DFT results

C$_3$H$_9$Br$_2$IS (C2/c), at a pressure of 4 GPa by hybrid DFT (HSE06) → V/N 12 Å3/atom; vs lab value: C3H9Br2IS (C2/c) at ambient pressure: volume 15.46 Å³/atom (293 K, diffraction)
Ta3 W13 (Amm2), at a pressure of 5 GPa by DFT-PBEsol → electronic DOS in a window of about ±0.4 eV centered on the Fermi energy 0.406 states/eV per atom
monostrontium ruthenate (Imma), under biaxial strain of +2% in the (010) plane by DFT-PBEsol → theoretical energy band gap 0.0 eV; vs lab value: unstrained SrRuO3 (phase not stated): band gap 0 eV (metallic, no gap)
B5SbAs4 (R3m) by DFT (r2SCAN) → m$_h$* (harmonic average over directions) 0.263 mₑ
Ag2 Ga2 Sc1 Sr1 (P-3m1), [0001] axis strained uniaxially by +0.75% by DFT (r2SCAN) → V/N 22 Å3/atom
Nb1 O5 V1 (P4/nmm), uniaxially strained by +1.5% along [100], zero transverse strain by rev-vdW-DF2 (remark: doubtful) → CBM effective mass 1.47 mₑ
As1 P3 S8 Sc4 Se8 (C2) by hybrid DFT (HSE06) (remark: doubtful: it includes the strain energy of another functional's geometry) → formation energy -0.8 eV/atom
Mg3YTe4 (Cmmm), +3% biaxial strain in the (001) plane by PET-MAD-S 1.6 (machine-learned potential) → ΔE vs. the undeformed cell 13.60 meV/atom, avg. in-plane stress (+ = tension) 2.513 GPa
aluminum orthoarsenate (C222$_1$), under biaxial strain of -1% in the (001) plane by BLYP → theoretical energy band gap 4.4 eV
Cu2 La3 Sn4 (C2/m), under biaxial strain of -1% in the (100) plane by DFT (r2SCAN) → maximum first-shell bond length around lanthanum 3.650 Å, strain perpendicular to the (100) plane 0.828 %
Cs1 Cu2 F6 Rb1 (I422), at a pressure of 2 GPa by DFT (LDA) (remark: doubtful: it relaxed to a cell whose proportions differ from the given one's by over 8%) → V/N 13 Å3/atom
Ag2 Mo5 (C2/m), with the lattice vectors of Mo$_5$Cu$_2$ by DFT-PBEsol → electronic DOS in a window of about ±0.2 eV centered on the Fermi energy 0.757 states/eV per atom
NiTiO3 (Pnma) by DFT-PBEsol → V/N 10 Å3/atom; vs lab value: NiTiO3 (R-3): volume 10.08 Å³/atom (diffraction)
Bi2 Hf1 Mg1 Ti2 (I4mm) by DFT (r2SCAN) → G$_H$ 31.62 GPa, E$_{VRH}$ 83.51 GPa, single-crystal elastic constant C11 112.8 GPa, single-crystal elastic constant C12 61.60 GPa, single-crystal elastic constant C13 51.82 GPa, single-crystal elastic constant C33 143.6 GPa
Ge1 Sb2 Zr6 (P-62m), P-62m ordered phase, 42% dissimilar pairs by PET-MAD-S 1.6 (machine-learned potential) → bulk modulus B$_0$ 115 GPa
Ca2LaTaO6 (P21/c) by MACE-MPA-0 (machine-learned potential) → formation energy -3.3 eV/atom
Hf2 Mn3 Ta1 (R-3m) by DFT-PBEsol → single-crystal elastic constant C13 147.7 GPa, single-crystal elastic constant C33 318.4 GPa, single-crystal elastic constant C44 57.33 GPa, largest atomic spin magnetic moment 0.798 μB, Poisson's ratio (Voigt–Reuss–Hill average) 0.353, polycrystalline P-wave velocity 4.620 km/s
epsilon-iron monosilicide (P2$_1$3), under biaxial strain of -1.5% in the (110) plane by DFT-PBEsol → V/N 10 Å3/atom
TaRu (P4/mmm), -0.75% uniaxial strain along [001] by WC → optical reflectivity at a wavelength of 589 nm 52.30 %, optical constant n at 589 nm 4.271, optical constant k at λ = 589 nm 2.834, optical constant n at 193 nm 1.243, optical constant k at λ = 193 nm 3.153
Rh8Co (I4/mmm), at 4 GPa by PBEsol+DMFT → theoretical energy band gap 0.0 eV
Au1 Ni1 Pd4 Sn4 (Pm) by hybrid DFT (HSE06) (remark: doubtful) → electronic DOS in a window of about ±0.2 eV centered on the Fermi energy 0.335 states/eV per atom
Ge1 H6 Sr1 (Fm-3m) by DFT-PBEsol → Poisson's ratio (Voigt–Reuss–Hill average) 0.318, polycrystalline P-wave velocity 4.498 km/s, polycrystalline transverse sound velocity 2.323 km/s, Debye temperature from elastic constants 305.4 K
Al3 As1 N2 (I-4m2) by PET-OMAD-S (machine-learned potential) → single-crystal elastic constant C44 84.96 GPa, Poisson's ratio (Voigt–Reuss–Hill average) 0.326, empirically estimated Vickers hardness 8.077 GPa, polycrystalline P-wave velocity 7.478 km/s, polycrystalline transverse sound velocity 3.798 km/s, Debye temperature from elastic constants 529.4 K
Ba1 La2 O6 Sn1 (P4/mmm) by DFT (r2SCAN) → electronic DOS in a window of about ±0.2 eV centered on the Fermi energy 0.607 states/eV per atom
Bi1 Cu2 Sc1 Se4 (Amm2) by hybrid DFT (HSE06) → theoretical energy band gap 1.1 eV
C5 Nb1 Si3 W1 (P3m1) by vdW-DF-C09 (remark: doubtful: it includes the strain energy of another functional's geometry) → formation energy 0.1 eV/atom
Al2 Nb1 Pt1 Ta4 (Pm), with the lattice vectors of NbMo$_4$PtAl$_2$ by r2SCAN+SOC → theoretical energy band gap 0.0 eV
Cd1 Fe1 Pt2 (P4/mmm) by N12 → V/N 15 Å3/atom
C54H58Ge2 (P-1) by r2SCAN+D3(BJ) → m$_h$* (harmonic average over directions) 1.590 mₑ
Ca4 Se3 (R-3m), under biaxial strain of +1.5% in the (11-20) plane by DFT-PBEsol → V/N 29 Å3/atom
Sc2SbSe (R-3m), -1.2% biaxial strain in the (11-20) plane by r2SCAN-L → electronic DOS in a window of about ±0.2 eV centered on the Fermi energy 0.506 states/eV per atom, average Fermi velocity 4.690 10⁵ m/s
Al3 As2 Ga1 P2 (Amm2), under biaxial strain of -2.4% in the (010) plane by DFT-PBEsol → ΔE vs. the undeformed cell 12.71 meV/atom, avg. in-plane stress (+ = tension) -3.983 GPa